{"formula": "(110) RuCoAl2 surface", "sg": "P4/mmm", "case": "t_film = 4.1 Å", "xc": "PBEsol", "workfunction [eV]": 4.74}
{"formula": "(010) In2Al3PAs4 surface", "sg": "Imm2", "case": "t_film = 4.1 Å", "xc": "PBE", "electron affinity [eV]": 3.42}
{"formula": "LaScSi", "sg": "I4/mmm", "xc": "PBE", "a [Å]": 4.342, "unit-cell parameter c [Å]": 16.11, "mass density [g cm⁻³]": 4.635, "⟨d_NN⟩ [Å]": 2.995, "minimum distance between any two atoms [Å]": 2.887, "expt.": "c = 16.051 Å (300 K, neutron powder diffraction)"}
{"formula": "Ga2NP", "sg": "P3m1", "case": "neutral N vacancy (V_N) (site 1 of 3), 36-atom host supercell", "xc": "revPBE+D3(BJ)", "remark": "doubtful", "net spin magnetic moment per cell [μ_B]": 0.136, "largest atomic spin magnetic moment [μ_B]": 0.021}
{"formula": "(001) W2Mo surface", "sg": "I4/mmm", "case": "t_film = 9.5 Å", "xc": "PBEsol", "density of electronic states g(E) within roughly 0.2 eV on either side of the Fermi level [states/eV per atom]": 0.979}
{"formula": "TaTiCN", "sg": "P4/mmm", "case": "neutral Ta vacancy (V_Ta), pure-element reservoirs, 32-atom supercell", "xc": "r2SCAN", "formation enthalpy [eV]": 2.26}
{"formula": "Ti2CN", "sg": "Pmmn", "case": "Pb-for-Ti substitution (Pb_Ti) (next to 2 C and 4 N), 6.25% Pb doping", "xc": "r2SCAN+SOC", "density of electronic states g(E) within roughly 0.4 eV on either side of the Fermi level [states/eV per atom]": 0.302}
{"formula": "TiTaNbAl9", "sg": "Fmm2", "case": "Zn-for-Al substitution (Zn_Al) (next to 8 Al, 1 Nb, 1 Ta and 2 Ti), 1 out of 27", "xc": "PBE", "a [Å]": 5.439, "b-axis length [Å]": 8.622, "unit-cell parameter c [Å]": 16.33, "doped-site bond distance d_avg, averaged over the 12 nearest neighbours [Å]": 2.830, "lattice volume change on a per-atom basis [%]": -0.017}